When MgNaP [No. 129] is calculated with optB88-vdW, the calculated band gap Eg is 1.70 eV.
When Zn2CdMgTeSe3 [No. 8] is calculated with DD-r2SCANH, the calculated band gap Eg is 2.63 eV.
When Ba2GeSe4 [No. 11] is calculated with HSE06, the calculated band gap Eg is 2.45 eV.
We ran rVV10 on OsHI6 [No. 12] (at 2 GPa) and found that its calculated band gap Eg is 0.00 eV.
When TaNbCSn [No. 164] is calculated with rev-vdW-DF2, the calculated band gap Eg is 0.00 eV.
When zincblende boron monophosphide [No. 216] is calculated with r2SCAN0, the calculated band gap Eg is 2.77 eV. As measured, it has a band gap of 2.2 eV (powder, optical spectroscopy).
We ran AM05 on GaCuNi2 [No. 123] (on the lattice of Pt2CuGa) and found that its calculated band gap Eg is 0.00 eV.
When silver aluminum disulfide [No. 115] is calculated with DSH, the calculated band gap Eg is 3.32 eV. When AgAlS2 (chalcopyrite, I-42d) is measured, the band gap is 3.13 eV.
When CdBe4SSe4 [No. 44] is calculated with DD-RSH-CAM, the calculated band gap Eg is 4.10 eV.
When Sn2Cu [No. 12] (on the lattice of AgSn2) is calculated with HSE06, the calculated band gap Eg is 0.00 eV.
We ran HSE06 on CaAlGaPo4 [I222] and found that its calculated band gap Eg is 0.65 eV.
When orthorhombic lanthanum scandium oxide is calculated with vdW-DF3-opt1, the calculated band gap Eg is 4.02 eV. As measured, LaScO3 (Pnma) has a band gap of 6.0 eV (onset of optical conductivity).
We ran PBEsol+D3 on wurtzite beryllia [No. 186] and found that its calculated band gap Eg is 7.45 eV. In the lab, it shows a band gap of 10.6 eV.
When GaRbGeBr5Cl [No. 1] is calculated with PBEsol+D3(BJ), the calculated band gap Eg is 2.06 eV.
We ran HSE06 on AgCu [No. 191] (on the lattice of CuIn) and found that its calculated band gap Eg is 0.00 eV.
When RhW4 [No. 166] (on the lattice of Nb4Rh) is calculated with PBEsol+DMFT, the calculated band gap Eg is 0.00 eV.